Compound & Space group & Case & observed & Theory & Calculated band gap [eV] \\
\hline
monoclinic GaAlO₃ & - & (100) facet, d_slab = 17.5 Å & GaAlO3 (alloy, R-3c): band gap 6.45 eV (film, XPS energy-loss onset) & HSE06@PBE & 4.99 \\
Ta₂CN & Imm2, No. 44 & - & - & SCAN & 0.00 \\